Calculated properties

r²SCAN gives monoclinic Mn₂VO₅ [C2/c] a maximum local magnetic moment of 3.94 μB, a saturation magnetisation μ_0M_s of 0.00 T and an energy of the lowest non-ferromagnetic order relative to the ferromagnetic state of -37 meV per magnetic atom.
HSE06 predicts that K2ThTe3 [C2/m] has a cell volume per atom of 39.5 Å^3/atom.
r²SCAN predicts that orthorhombic La₃Al₂ [Immm] has a bulk modulus B_0 of 47 GPa.
Meep, on r²SCAN predicts that LaY2OsSi2 [Pnma] has a dense-line contrast of the mask of 94.5 % and a reticle-induced offset in best focus between two pitches of 8.1 nm.
r²SCAN predicts that tetragonal Ba₂Fe₂OS₂F₂ [I4/mmm] has a maximum phonon frequency ω_max at the Gamma point (no NAC) of 402 cm-1, a relative contribution of the strongest band to the total infrared intensity of 29 %, a maximum IR mode intensity of 1226 km/mol per formula unit, a volume-normalised total infrared band strength of 25.95 km/mol per Å³ and a ν (strongest IR line) of 402 cm-1.
G₀W₀@r²SCAN, with spin-orbit coupling where it matters, averaged at 300 K, over all directions predicts that orthorhombic Bi₂TiO₅ [Cmc2₁] has a G₀W₀ mean hole effective mass m_h* of 1.44 mₑ.
the Bethe-Salpeter equation (on r²SCAN's bands) gives tetragonal SrNdAlO₄ [I4mm] a lowest singlet exciton binding energy from the Bethe–Salpeter equation of 0.394 eV, a singlet–triplet exchange splitting of the lowest exciton of 17.8 meV, a f_osc (first bright exciton, optimal polarization) of 0.3 per nm³, a total oscillator strength of the lowest bright exciton of 0.18 per nm³, an energy difference ΔE between the first non-dark singlet state and the lowest singlet state of 0.000 meV and a first bright exciton energy above S_1 of 0.000 meV.
ensemble Monte Carlo (on r²SCAN's valleys corrected by HSE06) gives cristobalite-like germanium diselenide [I-42d] an electron v_d (20 kV/cm) of 0.106 10⁷ cm/s.
r²SCAN gives the (2-1-12) facet of trigonal germanium nitride [P31c] an E_surf of 2.20 J/m2.
PBE0 predicts that orthorhombic Sr₂La₂O₅ [Cmcm] has a calculated smallest valence-to-conduction band separation at the same k-point of 5.37 eV, a calculated band gap including spin-orbit coupling of 5.27 eV, a ρ of 5.65 g/cm^3 and a decomposition energy ΔE_d (compound minus competing phases) of 63 meV/atom.
HSE06 with spin-orbit coupling where it matters, over all directions gives orthorhombic thallium tin triiodide [Cmcm] a CBM effective mass of 0.35 mₑ.
r²SCANh predicts that orthorhombic BaYAgSe₃ [Cmcm] has an ε(0) of 15.3.
Experiment gives Bi2Te2Se (R-3m) a thermal conductivity of 1.26 W/(m K) (in the basal plane, 300 K, less the electrons' part, lattice part) and a thermal conductivity of 0.013 W/(cm K) (300 K, lattice part, n-type). r²SCAN+rVV10 gives tetradymite-type Bi₂Te₂Se a phononic thermal conductivity κ_ph parallel to the crystallographic a axis at room temperature from the BTE at the r2SCAN level of 2.44 W/(m·K), a lattice thermal conductivity along the b axis at room temperature (BTE, r2SCAN) of 2.44 W/(m·K), a r2SCAN BTE lattice thermal conductivity along c at room temperature of 0.71 W/(m·K), a phonon mean free path at 50% cumulative lattice thermal conductivity at room temperature (BTE, r2SCAN) of 36.9 nm, an average lattice thermal conductivity κ_L at room temperature without isotope scattering (Boltzmann transport equation, r2SCAN) of 1.87 W/(m·K) and a relative weight of four-phonon processes in the scattering of heat-conducting phonons at room temperature (r2SCAN Boltzmann transport) of 8.0 %.
r²SCAN predicts that rhombohedral PtTe [R-3m] has a logarithmic average phonon frequency ω_log in r2SCAN of 9.3 meV, a clean-limit London penetration depth (r2SCAN) of 40 nm, a coherence length ξ of the defect-free superconductor calculated with the r2SCAN functional of 3631 nm and an electron–phonon coupling constant times mean square phonon energy in r2SCAN of 64 meV².
HSE06 predicts that rhombohedral Cu₃ScS₃ [R-3] has a net magnetization of 0.00 μB per atom.
rev-vdW-DF2 predicts that monoclinic ThTe₂I₂ [C2/m] has a net magnetization of 0.00 μB per atom.